First-principles data

We ran PBEsol on ScSi₂NbTe₈ [Cm, monoclinic] (-1.5% uniaxial strain along [010]) and found that its a-axis lattice constant is 15.88 Å, its lattice parameter b is 3.753 Å, its c lattice constant is 10.72 Å, its theoretical density is 6.314 g/cm^3, its average nearest-neighbor distance ⟨dNN⟩ is 2.674 Å and its shortest Si–neighbor distance in the first coordination shell is 2.594 Å.
When ordered CdS₀.₅Se₀.₅ [P3m1, trigonal] (+1% biaxial strain in the (0001) plane) is calculated with Stillinger-Weber (force field), the V/N is 26.6 Å³/atom.
When PdGe₂ [I4/mcm, tetragonal] is calculated with PBEsol, the theoretical density is 8.450 g/cm^3, the average nearest-neighbor distance ⟨dNN⟩ is 2.607 Å, the a-axis lattice constant is 6.023 Å, the c lattice constant is 5.454 Å and the average of the 15 shortest interatomic distances from the Ge site is 3.047 Å.
When GeSc₂Se₂Te₂ [R3̄m, rhombohedral] is calculated with SevenNet-l3i5 (machine-learned potential), the modulus of rigidity (Hill average) is 7.03 GPa, the Young's modulus (Voigt–Reuss–Hill average) is 18.00 GPa, the single-crystal elastic constant C11 is 44.53 GPa, the single-crystal elastic constant C12 is 18.98 GPa, the single-crystal elastic constant C13 is 4.13 GPa and the single-crystal elastic constant C33 is 11.76 GPa.
When ordered HgS₀.₂₅Se₀.₂₅Te₀.₅ [Pmm2, orthorhombic] is calculated with PET-OMat-S (machine-learned potential), the E_form is 0.01 eV per atom.
We ran RPBE on Hf₅ZrN₆ [P6̄m2, hexagonal] (-2.4% biaxial strain in the (11-20) plane) and found that its theoretical Eg is 0.00 eV.
When ordered Hg₀.₅Cd₀.₅CO₃ [R3̄, rhombohedral] (+1.5% biaxial strain in the (0001) plane) is calculated with PET-OMat-S+D3(BJ) (machine-learned potential), the V/N is 12.3 Å³/atom.
We ran PBE on LaCuZr2O6 [P4/mmm] and found that its V/N is 14.0 Å³/atom.
When ordered Sc₀.₆In₀.₂Al₀.₂N [Cm, monoclinic] is calculated with PBE (remark: doubtful: it includes the strain energy of another functional's geometry), the E_form is -1.29 eV per atom.
When ordered Ge₁.₅Si₁.₅N₄ [Imm2, orthorhombic] (+0.75% uniaxial strain along [100]) is calculated with PBE+D3(BJ), the theoretical Eg is 2.01 eV.
Measurements on ZnSiO3 (C2/c) find a volume of 11.05 Å³/atom (diffraction). We ran PBEsol on zinc metasilicate [Ibam, orthorhombic] (started as C2/c) and found that its V/N is 14.0 Å³/atom.
We ran rev-vdW-DF2 on WGeSiO₆ [P2, monoclinic] and found that its a-axis lattice constant is 5.386 Å, its lattice parameter b is 4.997 Å, its c lattice constant is 5.812 Å, its theoretical density is 4.161 g/cm^3, its average nearest-neighbor distance ⟨dNN⟩ is 1.694 Å and its interaxial angle β in the conventional cell is 103.8 degrees.
We ran r²SCAN+D3(BJ) on LiCdH₂ [P4/mmm, tetragonal] (at 2.5 GPa) and found that its density of electronic states g(E) within roughly 0.2 eV on either side of the Fermi level is 0.157 states/eV per atom and its average Fermi velocity is 9.424 10⁵ m/s.
When Sc₃SbSe₃Te₃ [Cm, monoclinic] is calculated with PBEsol (remark: doubtful), the directionally averaged hole effective mass (harmonic mean) is 0.353 m_e.
When an atomically thin sheet of MnFeSSe (+1.2% uniaxial strain in its plane, at right angles to a shortest lattice vector) is calculated with LDA (remark: doubtful), the density of electronic states g(E) within roughly 0.2 eV on either side of the Fermi level is 0.706 states/eV per atom, the spin polarization near the Fermi level is -32.35 % and the largest local magnetic moment (spin contribution) is 2.102 μB.
When Sn₃S₄Se₂ [P3m1, trigonal] (+3.6% biaxial strain in the (0001) plane) is calculated with PBE+D3(BJ), the a-axis lattice constant is 3.855 Å, the c lattice constant is 16.86 Å, the theoretical density is 4.915 g/cm^3, the average nearest-neighbor distance ⟨dNN⟩ is 2.657 Å, the shortest S–neighbor distance in the first coordination shell is 2.631 Å and the longest center-to-vertex distance in the S coordination polyhedron is 2.643 Å.